DFT results

| formula | space group | system | theory | remark | result | lab value |
|---|---|---|---|---|---|---|
| Cu<sub>2</sub>AuTaTe<sub>4</sub> | P-42m | - | r²SCAN+rVV10 | - | modulus of rigidity 22 GPa; Young's modulus E 56 GPa | - |
| Ba<sub>2</sub>MnTe<sub>6</sub> | Amm2 | - | r²SCAN+rVV10 | - | magnetic moment per atom 0.00 μ_B/atom | - |
| ordered Ga<sub>0.5</sub>Al<sub>0.5</sub>Sb | P-4m2 | - | r²SCAN+rVV10 | - | mean atomic volume 28.9 A^3/atom | - |
| NaCaI<sub>3</sub> | R3c | - | DFT-r2SCAN | - | magnetic moment per atom 0.00 μ_B/atom | - |
| Zn4Se3S | P-43m | - | DFT-r2SCAN | - | calculated band gap E<sub>g</sub> 2.01 eV | - |
| Cu<sub>2</sub>HgSiTe<sub>3</sub>S | Cm | - | r²SCAN+rVV10 | - | theoretical density 6.34 g/cc; decomposition energy (negative if stable) 45 meV per atom; atomisation energy per atom 3.25 eV/atom | - |
| LiNiPdSb(113) | P4/nmm | NSP calculation | DFT-r2SCAN | - | surface energy σ 0.94 J m-2 | - |
| α-SnS | - | temperature: 300 | r²SCAN+rVV10 | - | κ<sub>L</sub> along c at 300 K (r2SCAN-BTE) 1.78 W/m·K | thermal conductivity 1.23 W/(m K) (polycrystal, 295 K, less the electrons' part, laser flash) |
| InPaO<sub>3</sub> | Pm-3m | - | r²SCANh | - | calculated band gap E<sub>g</sub> 3.02 eV | - |
| W<sub>2</sub>RhPt<sub>3</sub> | Cm | - | DFT-r2SCAN | - | modulus of rigidity 155 GPa; Young's modulus E 399 GPa | - |
| monoclinic Lu2O3 | C2/m | - | DFT-r2SCAN | - | modulus of rigidity 77 GPa; Young's modulus E 202 GPa | Lu2O3 (Ia-3): Young's modulus 178 GPa (ceramic); Lu2O3 (Mn2O3 type, Ia-3): shear modulus 69.31 GPa (polycrystal, 293 K, 96% dense, resonance) |
| La<sub>2</sub>YTa<sub>3</sub>O<sub>12</sub> | C2/c | - | HSEsol | - | magnetic moment per atom 0.00 μ_B/atom | - |
| NaSr2SbS4 | Cm | - | DFT-HSE06 | - | calculated direct gap E<sub>g</sub>^dir 1.98 eV | - |
| LiBiO<sub>2</sub> | P2<sub>1</sub>/c | - | DFT-HSE06 | - | calculated band gap E<sub>g</sub> 3.36 eV | - |
| Li<sub>5</sub>Sn<sub>2</sub>Bi | P4/mmm | - | r²SCAN+rVV10, for the best-conducting or the mean polarisation | above a zero of ε1 at 2.86 eV that is too damped to count | energy of the first plasmon for the polarisation of highest conductivity or averaged over polarisations 12.78 eV | - |
| In3S4 | C2/m | (100) surface | DFT-r2SCAN | - | surface energy σ 0.12 J m-2 | - |
| Be2SeS | Pna21 | - | a fit to the RPA's screening (on r²SCAN's bands) | - | inverse screening length 1.30 Å⁻¹ | - |
| Lu<sub>4</sub>HfTi<sub>3</sub>O<sub>14</sub> | R-3m | - | r²SCAN+U | - | theoretical density 8.03 g/cc; decomposition energy (negative if stable) 31 meV per atom | - |
| ZnGa2GeAs4 | I-42m | temperature: 300 | Boltzmann equation in r²SCAN | - | r²SCAN-calculated mean κ<sub>ph</sub> at 300 K 25.1 W/m·K; r2SCAN BTE phonon thermal conductivity κ<sub>ph</sub> in the direction of poorest heat conduction at 300 K 25.01 W/m·K; ratio of maximum to minimum directional lattice thermal conductivity at 300 K from the Boltzmann transport equation with the r2SCAN functional 1.01; mean fractional phonon linewidth at T = 300 K from r²SCAN Boltzmann transport calculations 0.58 %; relative coherence contribution to the lattice thermal conductivity at 300 K (BTE, r2SCAN) 0.91 % | - |
| AgZn<sub>2</sub>InTe<sub>4</sub> | I-42m | - | r²SCAN+rVV10 | - | mean atomic volume 30.7 A^3/atom | - |
| YAg<sub>3</sub>S<sub>3</sub> | R-3 | - | DFT-r2SCAN | - | modulus of rigidity 10 GPa; Young's modulus E 29 GPa | - |
| ZrTiS6 | Pm | - | vdW-DF-cx | - | mean atomic volume 19.3 A^3/atom | - |
| Rh<sub>2</sub>WO<sub>6</sub> | P4<sub>2</sub>/mnm | temperature: 300 | DFT-HSE06 | - | BTE-predicted c-direction phonon thermal conductivity κ<sub>ph</sub> at 300 K in HSE06 16.48 W/m·K | - |
| Ca<sub>5</sub>YPbCBiO(110) | Pmmm | - | DFT-r2SCAN | - | surface energy σ 0.94 J m-2 | - |